## CaBeF4 (calcium tetrafluoroberyllate) (space group I41/a)
r²SCAN results
lattice constant a: 4.834 Å
lattice constant c: 11.10 Å
density: 3.204 g/cm³
mean distance to the nearest neighbour: 1.694 Å
shortest distance from Ca to its first shell of neighbours: 2.341 Å
longest distance from Ca to its first shell of neighbours: 2.386 Å

## BaTiV2O8 (space group P-3m1)
HSE06 results
lattice constant a: 5.492 Å
lattice constant c: 7.139 Å
density: 3.696 g/cm³
mean distance to the nearest neighbour: 1.798 Å

## GeSe2O6 (space group P21/c)
r²SCAN results
lattice constant a: 5.068 Å
lattice constant b: 6.879 Å
lattice constant c: 8.831 Å
density: 4.255 g/cm³
mean distance to the nearest neighbour: 1.734 Å
β of the conventional cell: 124.1 °
expt.: density = 4.336 g/cm³ (α, monoclinic, single crystal, X-ray density from lattice parameters)

## ZrSn2S5Se (space group P3m1), +1.6% biaxial strain in the (0001) plane
r²SCAN+D3(BJ) results
lattice constant a: 3.750 Å
lattice constant c: 17.68 Å
density: 4.380 g/cm³
mean distance to the nearest neighbour: 2.601 Å
shortest distance from Se to its first shell of neighbours: 2.686 Å
longest distance from Se to its first shell of neighbours: 2.686 Å

## CaCl2-type platinic oxide
r²SCAN results
lattice constant a: 4.513 Å
lattice constant b: 4.547 Å
lattice constant c: 3.157 Å
density: 11.64 g/cm³
mean distance to the nearest neighbour: 2.010 Å
mean distance from Pt to its 6 nearest neighbours: 2.015 Å
expt.: a = 4.484, b = 4.539, c = 3.136 Å (experimental value quoted from Range et al. 1987, on the paper's own axes); PtO2 (phase not stated): density = 10200 kg/m³ (298 K)

## Cu2Te2S (space group C2/m), -3% biaxial strain in the (001) plane
r²SCAN results
lattice constant a: 16.22 Å
lattice constant b: 3.834 Å
lattice constant c: 7.135 Å
density: 6.204 g/cm³
mean distance to the nearest neighbour: 2.385 Å
shortest distance from S to its first shell of neighbours: 2.235 Å

## 3R-tungsten(IV) selenide, +1% biaxial strain in the (0001) plane
rev-vdW-DF2 results
lattice constant a: 3.334 Å
lattice constant c: 19.51 Å
density: 9.062 g/cm³
mean distance to the nearest neighbour: 2.545 Å
shortest distance from Se to its first shell of neighbours: 2.544 Å
longest distance from Se to its first shell of neighbours: 2.545 Å
expt.: unstrained WSe2 (hexagonal, P63/mmc): density = 9.2 g/cm³ (298 K)

## Sc3ZrSb2 (space group P-4m2)
r²SCAN results
lattice constant a: 4.233 Å
lattice constant c: 7.787 Å
density: 5.590 g/cm³
mean distance to the nearest neighbour: 2.960 Å

## SrRhGa (space group P4/nmm), -0.75% biaxial strain in the (001) plane
r²SCAN results
lattice constant a: 4.365 Å
lattice constant c: 7.490 Å
density: 6.056 g/cm³
mean distance to the nearest neighbour: 2.722 Å
shortest distance from Ga to its first shell of neighbours: 2.501 Å
longest distance from Ga to its first shell of neighbours: 2.501 Å

## γ-magnesium orthogermanate
r²SCAN results
lattice constant a: 8.248 Å
density: 4.386 g/cm³
mean distance to the nearest neighbour: 1.863 Å
mean distance from Mg to its 6 nearest neighbours: 2.064 Å
expt.: a = 8.225 Å (spinel), density = 4.389 g/cm³ (spinel, single crystal, 298 K)

## YScCu2Ga2 (space group P-3m1), at 6 GPa
r²SCAN results
lattice constant a: 4.196 Å
lattice constant c: 6.609 Å
density: 6.599 g/cm³
mean distance to the nearest neighbour: 2.590 Å
shortest distance from Ga to its first shell of neighbours: 2.423 Å
longest distance from Ga to its first shell of neighbours: 2.423 Å

## PCl3 (phosphorus(III) chloride) (space group P63), at 0.5 GPa
HSE06+D3 results
lattice constant a: 6.475 Å
lattice constant c: 6.607 Å
density: 1.901 g/cm³
mean distance to the nearest neighbour: 2.041 Å
shortest distance from Cl to its first shell of neighbours: 2.041 Å
longest distance from Cl to its first shell of neighbours: 2.041 Å

## MnNi3Ga2 (space group P-3m1), -0.75% biaxial strain in the (0001) plane
r²SCAN results
lattice constant a: 4.038 Å
lattice constant c: 5.052 Å
density: 8.622 g/cm³
mean distance to the nearest neighbour: 2.447 Å
shortest distance from Ni to its first shell of neighbours: 2.411 Å
longest distance from Ni to its first shell of neighbours: 3.023 Å

## ordered InP0.5Sb0.5 (space group I-42d)
HSE06 results
lattice constant a: 6.229 Å
lattice constant c: 12.36 Å
density: 5.295 g/cm³
mean distance to the nearest neighbour: 2.636 Å
mean distance from In to its 4 nearest neighbours: 2.696 Å

## Zn3InAlSe6 (space group R3)
r²SCAN results
lattice constant a: 6.940 Å
lattice constant c: 19.62 Å
density: 4.941 g/cm³
mean distance to the nearest neighbour: 2.426 Å
mean distance from Se to its 3 nearest neighbours: 2.476 Å

## Ba2CaB2S6 (space group C2/m)
HSE06 results
lattice constant a: 11.52 Å
lattice constant b: 6.555 Å
lattice constant c: 8.066 Å
density: 3.291 g/cm³
mean distance to the nearest neighbour: 2.166 Å
β of the conventional cell: 118.8 °

## ordered In0.6Al0.4As0.2Sb0.8 (space group R3m), at 1.5 GPa
r²SCAN results
lattice constant a: 4.424 Å
lattice constant c: 54.15 Å
density: 5.212 g/cm³
mean distance to the nearest neighbour: 2.659 Å
shortest distance from As to its first shell of neighbours: 2.440 Å
longest distance from As to its first shell of neighbours: 2.679 Å

## BaSrCuO2Se (space group I4/mmm), +1% biaxial strain in the (001) plane
r²SCAN results
lattice constant a: 5.671 Å
lattice constant c: 14.41 Å
density: 5.727 g/cm³
mean distance to the nearest neighbour: 2.447 Å
shortest distance from Ba to its first shell of neighbours: 2.717 Å
longest distance from Ba to its first shell of neighbours: 2.717 Å

## stannite Cu2CdSiTe4
HSE06 results
lattice constant a: 6.165 Å
lattice constant c: 11.90 Å
density: 5.713 g/cm³
mean distance to the nearest neighbour: 2.591 Å
shortest distance from Si to its first shell of neighbours: 2.538 Å
longest distance from Si to its first shell of neighbours: 2.538 Å
expt.: a = 6.11 Å (tetragonal), density = 5.8811 g/cm³ (tetragonal, calculated from X-ray cell)

## In2AlP3 (space group P-3m1), -1% biaxial strain in the (0001) plane
r²SCAN results
lattice constant a: 3.744 Å
lattice constant c: 9.364 Å
density: 5.106 g/cm³
mean distance to the nearest neighbour: 2.632 Å
shortest distance from Al to its first shell of neighbours: 2.556 Å
longest distance from Al to its first shell of neighbours: 2.556 Å

## Mg2CdZnTe4 (space group Cm), +0.75% uniaxial strain along [010]
r²SCAN results
lattice constant a: 16.75 Å
lattice constant b: 4.554 Å
lattice constant c: 7.804 Å
density: 4.646 g/cm³
mean distance to the nearest neighbour: 2.733 Å
shortest distance from Te to its first shell of neighbours: 2.672 Å

## TiFeO3 (space group Amm2)
PBEsol results
lattice constant a: 2.975 Å
lattice constant b: 3.829 Å
lattice constant c: 9.993 Å
density: 4.426 g/cm³
mean distance to the nearest neighbour: 1.923 Å
expt.: TiFeO3 (ilmenite, R-3): density = 4.79 g/cm³

## AlN (space group Fm-3m)
r²SCAN results
lattice constant a: 4.034 Å
density: 4.148 g/cm³
mean distance to the nearest neighbour: 2.017 Å
mean distance from Al to its 6 nearest neighbours: 2.017 Å
expt.: a = 4.045 Å (rock-salt (B1), X-ray powder diffraction); AlN (P63mc): density = 3.3 g/cm³ (ceramic, AlN > 97%)

## rhombohedral Ba2BiSbO6
PBEsol results
lattice constant a: 6.070 Å
lattice constant c: 14.62 Å
density: 7.489 g/cm³
mean distance to the nearest neighbour: 2.179 Å
expt.: a = 6.057, c = 14.781 Å (diffraction)

## B2NP (space group Pmn21)
r²SCAN results
lattice constant a: 2.881 Å
lattice constant b: 5.064 Å
lattice constant c: 4.744 Å
density: 3.196 g/cm³
mean distance to the nearest neighbour: 1.682 Å
shortest distance from N to its first shell of neighbours: 1.583 Å

## ordered Ba0.5Sr1.5MgP2 (space group Cm)
r²SCAN results
lattice constant a: 16.30 Å
lattice constant b: 4.351 Å
lattice constant c: 7.869 Å
density: 3.408 g/cm³
mean distance to the nearest neighbour: 2.792 Å
β of the conventional cell: 90.83 °

## CsCdSb (space group P63/mmc)
HSE06 results
lattice constant a: 4.874 Å
lattice constant c: 11.99 Å
density: 4.940 g/cm³
mean distance to the nearest neighbour: 3.247 Å

## VRhZn (space group P4/nmm), -3% biaxial strain in the (001) plane
r²SCAN results
lattice constant a: 2.884 Å
lattice constant c: 9.483 Å
density: 9.231 g/cm³
mean distance to the nearest neighbour: 2.560 Å
shortest distance from Zn to its first shell of neighbours: 2.621 Å
longest distance from Zn to its first shell of neighbours: 3.295 Å

## Sc4Zn3Al (space group R-3m)
r²SCAN results
lattice constant a: 4.729 Å
lattice constant c: 23.17 Å
density: 4.474 g/cm³
mean distance to the nearest neighbour: 2.866 Å

## Ca2ZrSnN4 (space group P2/m)
HSE06 results
lattice constant a: 5.731 Å
lattice constant b: 3.283 Å
lattice constant c: 5.928 Å
density: 5.475 g/cm³
mean distance to the nearest neighbour: 2.289 Å
β of the conventional cell: 109.7 °

## La3TlC (space group Pm-3m)
PBEsol results
lattice constant a: 5.162 Å
density: 7.644 g/cm³
mean distance to the nearest neighbour: 2.795 Å

## YInSe3 (space group P3m1)
r²SCAN+D3(BJ) results
lattice constant a: 4.145 Å
lattice constant c: 9.665 Å
density: 5.089 g/cm³
mean distance to the nearest neighbour: 2.651 Å